Within PBEsol, rock-salt HfN (space group Fm-3m) (+2.4% uniaxial strain along [111]) is found to have a DOS within ~0.2 eV of E$_F$ of 0.299 states/eV per atom, a mean Fermi speed of 10.78 10⁵ m/s, a strain energy of 6.658 meV/atom and a σ (uniaxial, tension positive) of 7.755 GPa.
Within HISS, orthorhombic Ti$_3$MoIr$_2$ intermetallic (space group Cmmm, #65) (-0.5% biaxial strain in the (001) plane) is found to have a mean atomic volume of 14.6 Å^3/atom.
Within r2SCAN, tetragonal PbTiO$_3$ (+2.25% shear strain between [001] and [100]) is found to have a strain energy of 1.079 meV/atom and a shear stress τ of 1.164 GPa.
Within PBEsol, WMoPt2 (space group I4/mmm) (remark: without LO-TO splitting) is found to have a highest phonon wavenumber at q = 0 (without LO–TO splitting) of 224 cm-1.
tetragonal zinc tin arsenide ZnSnAs$_2$ (space group P$\bar{4}$m2, #115) was studied in r2SCAN, where its density ρ equals 5.490 g/cm³, its mean NN distance equals 2.502 angstrom, its cell length a equals 4.161 angstrom, its c-axis length equals 5.835 angstrom and its avg. NN distance at the As site (4 neighbors) equals 2.544 angstrom. When ZnSnAs2 (I-42d) is measured, the density is 5.533 g/cm³ (X-ray).
BaCaBiTaO6 (space group Cm) was studied in HSE06, where its enthalpy of formation equals -2.55 eV per atom.
Within PBEsol, SrNi2In3 (space group P6/mmm) is found to have an enthalpy of formation of -0.23 eV per atom.
rhombohedral magnesium aluminum gallium selenide Mg$_3$AlGaSe$_6$ (space group R3m, #160) (+3% uniaxial strain along [1-100]) was studied in rVV10 (remark: without LO-TO splitting), where its highest phonon wavenumber at q = 0 (without LO–TO splitting) equals 340 cm-1.
Within MACE-MPA-0 (machine-learned potential), tetragonal CsRbMg$_2$Bi$_2$ intermetallic (space group P4mm, #99) is found to have a G$_{VRH}$ of 10.58 GPa, a modulus of elasticity (Hill average) of 26.32 GPa, an elastic stiffness constant C$_{11}$ of 42.79 GPa, an elastic stiffness constant C$_{12}$ of 9.62 GPa, an elastic stiffness constant C$_{13}$ of 9.82 GPa and an elastic stiffness constant C$_{33}$ of 19.84 GPa.
hexagonal Kr (space group P6$_3$/mmc, #194) (at 1 GPa) was studied in HSE06+D3, where its cell length a equals 3.920 angstrom, its c-axis length equals 6.402 angstrom, its density ρ equals 3.267 g/cm³, its mean NN distance equals 3.920 angstrom, its minimum first-shell coordination distance d$_{min}$ of Kr equals 3.920 angstrom and its maximum first-shell Kr–neighbour separation r$_{max}$ equals 3.920 angstrom. As measured, Kr (P63/mmc) has a = 4 Å (film, 26 K). As measured, Kr (solid, Fm-3m) at ambient pressure has a density of 3000 kg/m³ (solid at low temperature).
Cs4TlI5 (space group I4) was studied in TASK (remark: doubtful), where its m$_e$* equals 0.72 m0.
Within r2SCAN, monoclinic calcium yttrium fluoride CaY$_2$F$_8$ (space group C2/m, #12) is found to have a softest optical mode frequency at q = 0 (negative if unstable) of 58.69 cm-1.
triclinic Li$_2$AlInSeS$_3$ (space group P1, #1) was studied in HSE06, where its calculated band gap E$_g$ equals 3.77 eV.
Within HISS+SOC, BaPdCuSi (space group R3m) is found to have a calculated band gap E$_g$ of 0.00 eV.
orthorhombic Al$_2$B$_3$As$_3$Sb$_2$ (space group Imm2, #44) was studied in r2SCAN+D4, where its DOS within ~0.2 eV of E$_F$ equals 0.051 states/eV per atom.
Within PBEsol, monoclinic Y$_{10}$BC (space group C2/m, #12) is found to have an average bond length from C to its 6 closest atoms of 2.441 angstrom and an average bond length from B to its 6 closest atoms of 2.544 angstrom.